DFT results

- CaHfN2 (I-42d): MS-B86bl hole effective mass m<sub>h</sub>* harmonically averaged over directions 1.296 mₑ
- CuGaO<sub>2</sub> (I-42d): HSE06 (remark: doubtful) computed smallest direct gap 0.408 eV; vs measured: CuGaO2 (Pna21): band gap = 1.47 eV (powder, diffuse reflectance absorption edge)
- LaAg<sub>2</sub>Al<sub>2</sub> (I4/mmm), biaxial ε<sub>∥</sub> = -0.75%, (110) plane: r2SCAN+SOC volume per atom 21.4 Å³/atom
- KAgTiF<sub>6</sub> (P312): PBEsol ΔE<sub>f</sub> -2.78 eV/atom
- K<sub>2</sub>CdO<sub>2</sub> (I4/mmm): PBEsol+D3 (remark: without LO-TO splitting) maximum zone-center phonon frequency (no LO-TO splitting) 633 cm-1
- ordered Hg<sub>0.75</sub>Cd<sub>0.25</sub>Te (P-43m): r2SCAN D<sub>calc</sub> 7.168 g/cm^3, mean distance to the closest neighbouring atom 2.843 Å, a 6.571 Å, average nearest-neighbor distance at the 4-coordinate Hg site 2.847 Å
- AgF (P6<sub>3</sub>/mmc): r2SCAN a 3.155 Å, unit-cell parameter c 6.576 Å, D<sub>calc</sub> 7.434 g/cm^3, mean distance to the closest neighbouring atom 2.454 Å, min. F–1NN distance 2.454 Å, maximum first-shell bond length around fluorine 2.454 Å; vs measured: AgF (Fm-3m): density = 7.076 g/cm³ (293 K)
- SnGe<sub>5</sub> (P3m1), external pressure of 1.5 GPa: LDA lowest zone-center optical phonon frequency (negative if imaginary) 47.57 cm-1
- NiB (C2/m): HISS computed band gap 0.00 eV; vs measured: NiB (Cmcm): band gap = 0 eV (metallic, no gap)
- HfAlC<sub>2</sub> (P4/mmm): AM05 computed band gap 0.00 eV
- CaPtSiGe<sub>2</sub> (I4mm), biaxial ε<sub>∥</sub> = +1.2%, (110) plane: HSE06 average DOS within approximately ±0.2 eV of the Fermi level 0.261 states/eV per atom, elastic strain energy 2.513 meV/atom, average in-plane stress (σ<sub>xx</sub> + σ<sub>yy</sub>)/2 (tensile > 0) 1.800 GPa
- NaSrSb (F-43m): optB88-vdW volume per atom 36.5 Å³/atom
- GaB<sub>4</sub>N<sub>4</sub>Sb (Imm2): r2SCAN average DOS within approximately ±0.2 eV of the Fermi level 0.126 states/eV per atom
- ordered Ge<sub>0.25</sub>Sn<sub>0.625</sub>Si<sub>0.125</sub> (Cmm2): PBEsol average DOS within approximately ±0.4 eV of the Fermi level 0.147 states/eV per atom, highest phonon frequency at q = 0 for the cell used in the calculation 334.8 cm-1, GeSi<sub>3</sub>–GeSn<sub>3</sub> mixing energy (Cmme endmembers as reference) 42.15 meV/atom
- AgHg<sub>2</sub>GaTe<sub>4</sub> (I-42m), biaxial ε<sub>∥</sub> = -2.4%, (001) plane: HSE06 volume per atom 32.5 Å³/atom
- Ta<sub>4</sub>Nb<sub>4</sub>MnFe (Cmmm): MGGAC average DOS within approximately ±0.2 eV of the Fermi level 0.655 states/eV per atom
- ordered IrPTe<sub>0.75</sub>S<sub>0.25</sub> (R3): r2SCAN0 IrPTe–IrPS mixing energy (P213 endmembers as reference) 68.24 meV/atom
- B<sub>3</sub>AlP<sub>3</sub>As (Amm2), external pressure of 3 GPa: PBEsol volume per atom 13.9 Å³/atom
- Ga<sub>2</sub>AlBN<sub>4</sub> (P-42m), biaxial ε<sub>∥</sub> = -0.75%, (001) plane: r2SCAN volume per atom 9.5 Å³/atom
- Mn<sub>2</sub>CoSn (F-43m), uniaxial [111] strain of +1.2%: PBEsol (remark: doubtful) average DOS within approximately ±0.2 eV of the Fermi level 1.068 states/eV per atom, mean Fermi speed 1.034 10⁵ m/s, spin polarization around the Fermi energy 83.57 %, maximum atom-resolved spin moment 2.985 μB, elastic strain energy 1.264 meV/atom, uniaxial normal stress (compression negative) 2.714 GPa
- TiNb2Mn3 (P4/mmm), +0.5% uniaxial strain along [100]: r2SCAN (remark: without LO-TO splitting) maximum zone-center phonon frequency (no LO-TO splitting) 308 cm-1
- AlCo<sub>3</sub>Pt<sub>2</sub> (P2/m), in the unit cell of FeCo<sub>3</sub>Pt<sub>2</sub>: PBEsol+DMFT largest long-lived d-shell local moment in the paramagnetic state 0.617 μB, instantaneous d-shell moment (maximum over sites) 1.541 μB, quasiparticle mass enhancement 1/Z 1.791
- Sc<sub>2</sub>Se (P6<sub>3</sub>/mmc): rMS-RPBEl average DOS within approximately ±0.2 eV of the Fermi level 1.733 states/eV per atom
- AlInGaBAs<sub>4</sub> (Pm), external pressure of 3 GPa: HSE06 computed band gap 0.97 eV